cubic PbCrO3, cell parameters taken from PbTiO3 / PBE / magnetic moment 0.40 μB per atom
Lu4NiAl12 (space group Im-3m) / PBE / magnetic moment 0.00 μB per atom
monoclinic MnCoNi2 (space group No. 12) / LDA / magnetic moment 0.18 μB per atom
wurtzite MnO, magnetic ordering: ferromagnetic / PBEsol / magnetic moment 2.50 μB per atom
rhombohedral Bi2FeAlO6 (space group No. 146), uniaxial strain ε = +2% along [0001] / SCAN / magnetic moment 0.50 μB per atom
tetragonal LuYNi8B8 (space group No. 115) / PBE / magnetic moment 0.00 μB per atom
Co2PCl (space group R3m), at 1 GPa / rev-vdW-DF2 / magnetic moment 0.37 μB per atom
TiPSe3, atomically thin sheet / LDA (remark: doubtful) / magnetic moment 0.16 μB per atom
TiCo2Al (space group P4/mmm) / LDA / magnetic moment 0.07 μB per atom [experiment: TiCo2Al (Heusler): saturation moment per atom = 0.185 μB]
tetragonal FePd2Ni3 (space group No. 99) / LDA / magnetic moment 0.86 μB per atom
rhombohedral CrVO3 (space group No. 161), +1% isotropic strain within the (0001) plane / r2SCAN / magnetic moment 0.20 μB per atom
Co2Mn (space group I4/mcm) / vdW-DF-C09 / magnetic moment 0.79 μB per atom
gamma′-Ni3Al (space group No. 221) / vdW-DF (remark: doubtful: the smearing may have much effect on the result) / magnetic moment 0.10 μB per atom [experiment: saturation moment per atom = 0.0575 μB (L12)]
tetragonal CrAuZn2 (space group No. 123) / PBEsol (remark: not the ground state) / magnetic moment 0.84 μB per atom
monoclinic HfTiVN3 (space group No. 5) / PBE / magnetic moment 0.18 μB per atom
hexagonal FeCo2Pd (space group No. 187) / PBE / magnetic moment 1.55 μB per atom
PbVO3 (space group P4mm) / r2SCAN+rVV10 / magnetic moment 0.20 μB per atom
rhombohedral NiFe (space group No. 166), +1.5% (0001) biaxial strain, out-of-plane dimension fixed / PBEsol / magnetic moment 1.58 μB per atom [experiment: unstrained Fe0.5Ni0.5 (alloy, Fm-3m): saturation moment per atom = 1.65 μB (magnetisation)]
cubic Eu3Ga3Sn4 (space group No. 220) / PBE+U / magnetic moment 0.00 μB per atom
orthorhombic WNbIr2Co4 (space group No. 38) / PBEsol (remark: doubtful) / magnetic moment 0.07 μB per atom
orthorhombic FeCo3 (space group No. 25), -1% isotropic strain within the (010) plane / optB86b-vdW / magnetic moment 1.79 μB per atom
monoclinic Cd2CoGeO5 (space group No. 4) / r2SCAN / magnetic moment 0.34 μB per atom
monoclinic Gd4Pd4Ge3 (space group No. 15) / PBE+U / magnetic moment 2.67 μB per atom
trigonal Cu2FeSSe2 (space group No. 156) / r2SCAN / magnetic moment 0.44 μB per atom